First-principles data

| crystal | symmetry | system | method | calculated band gap [eV] | lab value |
|---|---|---|---|---|---|
| GaAl3O6 | R-3 | - | HSE06@PBE | 6.42 | GaAl3O6 (alloy, R-3c): band gap 7.88 eV (film, XPS energy-loss onset) |
| MoAs | I4₁md | lattice parameters set to NbAs values | SCAN | 0.00 | - |
| Ag₃Pt | Pm-3m | lattice parameters set to Ag₃In values | revPBE | 0.00 | - |
| Ta₂SiSe₂ | - | 2D form, lattice parameters set to Ta₂SiS₂ values | LDA | 0.00 | - |
| zinc-blende BP | F-43m | -4.5% biaxial strain in the (111) plane, other dimensions held | PBE0 | 2.19 | unstrained BP (F-43m): band gap 2.2 eV (powder, optical spectroscopy) |
| CoNiIn₂ | P4/mmm | (100) biaxial strain, ε = +2% | LDA | 0.00 | - |
| W₂Se₃Te | - | 2D form, ΔL/L0 = +2.25% along the in-plane direction orthogonal to a shortest lattice vector, other dimensions clamped | WC | 1.28 | - |
| 3C-SiC | - | (110) biaxial strain, ε = +1.5% | LDA | 1.20 | unstrained SiC (β, sphalerite, F-43m): band gap 2.3 eV (298 K) |
| WMoS₂Se₂ | P-6m2 | (0001) biaxial strain, ε = -1.5% | HSE06@PBE | 1.30 | WMoS2Se2 (alloy, P63/mmc): optical gap 1.74 eV (nanostructure, UV-Vis absorbance) |
| NiTi₂ | Fm-3m | - | optB86b-vdW | 0.00 | - |
| Zn₈S₅Se₃ | P3m1 | (0001) biaxial strain, ε = +1% | HSE06@PBE | 2.50 | - |
| SnGe3Se4 | Pm | -0.75% uniaxial strain along [010] | PBE | 0.57 | - |
| SrGaSnH | P3m1 | - | HSE06 | 0.88 | - |
| TiV2NbSi8 | Pmm2 | +2% biaxial strain in the (001) plane, other dimensions held | PBEsol | 0.00 | - |
| CaSrTi₂O₆ | P4/mmm | - | PBEsol | 1.87 | - |
| Al₄TeSeS₂ | P3m1 | - | PBE+D3(BJ) | 0.25 | - |
| BaClI | F-43m | - | HSE06@PBE | 5.62 | - |
| Zn₂SSe | P6₃mc | - | AM05 | 1.55 | - |
| InAlAsSb | P3m1 | - | PBEsol+D3 | 0.00 | - |
| OsAl2 | I4/mmm | -0.8% biaxial strain in the (001) plane | PBE | 0.35 | - |
| MnTe | P63/mmc | +6.75% shear strain between [11-20] and [0001] | PBE | 0.00 | MnTe (P63/mmc): band gap 1.3 eV (roughly, an indirect gap, at liquid-helium temperature, on a bulk sample) |
| CaPbTi2O6 | P4mm | - | GW (G0W0@PBE) | 3.83 | - |
| TaRuIrCo | Pmmm | +1.6% uniaxial strain along [100], other dimensions held | r2SCAN | 0.00 | - |
| Y₂CdP₂Br₂ | R3m | - | r2SCAN | 0.76 | - |